antifluorite Li2O, +1.5% strain applied along the [001] axis | r²SCAN | computed band gap: 5.71 eV; vs measured: unstrained Li2O (Fm-3m): band gap 8.0 eV (single crystal)
Ga7P5Sb2 (R3m) | HSE06 | computed band gap: 0.52 eV
RhBa2 (No. 164), using the Ba2Au cell parameters | HISS+SOC | computed band gap: 0.00 eV
Bi3Al3K2CsH3 (No. 146) | HSE06 | computed band gap: 1.20 eV
laitakarite (Bi4Se3) (No. 166), -4.5% [1-100] uniaxial strain, lateral dimensions fixed | HSE06+D3(BJ) | computed band gap: 0.00 eV
AlB2 (P6/mmm) | HSE03 | computed band gap: 0.00 eV
In2Ba2O5 (No. 123) | r²SCAN | computed band gap: 0.71 eV; vs measured: In2Ba2O5 (Ima2): optical gap 2.94 eV (at an unstated temperature, by diffuse reflectance spectroscopy, on a polycrystal)
Nb2Mo3 (R-3m) | r²SCAN+D3(BJ) | computed band gap: 0.00 eV
CdZr2C (No. 194), using the Zr2InC cell parameters | optB86b-vdW | computed band gap: 0.00 eV
stannite-type SnCdCu2Se4 | vdW-DF3-opt1 | computed band gap: 0.00 eV; vs measured: band gap 0.94 eV (stannite, direct)
β-Ga2O3 (No. 12), +1% strain applied along the [010] axis | WC | computed band gap: 1.96 eV; vs measured: unstrained Ga2O3 (C2/m): band gap 4.9 eV (direct)
BeHF (I212121) | HSE06 | computed band gap: 7.84 eV
Be2SbN3 (No. 36), at p = 10 GPa | HSE06 | computed band gap: 3.37 eV
LaIrGa5 (P4/mmm) | vdW-DF2 | computed band gap: 0.00 eV
BaSrZn2SiGe (P3m1) | PBEsol | computed band gap: 0.00 eV
Au3Na2KP2 (No. 166), +4.5% [1-100]/[0001] shear strain | HSE06 | computed band gap: 0.87 eV
GaN (No. 136) | r²SCANh | computed band gap: 3.04 eV; vs measured: GaN (P63mc): band gap 3.5 eV (bulk)
ZrHfO4 (No. 65), at p = 6 GPa | mTASK | computed band gap: 5.28 eV
OsTaLiGe (No. 216) | r²SCAN | computed band gap: 0.83 eV
CuSbS (No. 31) | r²SCAN | computed band gap: 0.00 eV
SnAu2Ba2 (No. 71), +1.5% (100) biaxial strain | HSE06 | computed band gap: 0.00 eV
Cd2Cl3Br (No. 25) | HSE06+D3(BJ) | computed band gap: 3.84 eV
orthorhombic ZnSiN2, +1% (001) biaxial strain | HISS | computed band gap: 5.60 eV
Ca2Au (Cmce), -1% uniaxial strain along [100] | r²SCAN+SOC | computed band gap: 0.00 eV
RbCsTeF6 (No. 143), (0001) in-plane biaxial strain of +1%, no out-of-plane cell relaxation | DD-RSH-CAM | computed band gap: 9.10 eV
Cr3Si-type RhNb3, +0.5% strain applied along the [110] axis | HSE06 | computed band gap: 0.00 eV; vs measured: unstrained RhNb3 (A15, Pm-3n): band gap 0 eV (a metal, no gap)
CaN2 (No. 139), using the SrN2 cell parameters | HSE06 | computed band gap: 0.00 eV
Sn2Ge2Se3Te (No. 6) | LDA | computed band gap: 0.40 eV
Sn2Cu2Sr (No. 12), +2% strain applied along the [001] axis | r²SCAN-L | computed band gap: 0.00 eV
Rh2LaSi2N (No. 139), +1.5% (100) biaxial strain | HISS | computed band gap: 0.00 eV
GaAuZr (No. 216) | GW (G₀W₀@r²SCAN) | computed band gap: 0.89 eV
AcCsTe2 (No. 166) | r²SCAN+D3(BJ)-ATM | computed band gap: 2.24 eV